[PBE+D3] hexagonal Au2Bi [P63/mmc, no. 194], at p = 1 GPa: volume = 21.6 Å³/atom; vs experiment: Au2Bi (Fd-3m) at ambient pressure: volume 20.87 Å³/atom (diffraction)
[rigid-ion Morse (force field)] rutile TiO2 [P42/mnm]: volume = 10.5 Å³/atom; vs experiment: volume 10.39 Å³/atom (diffraction)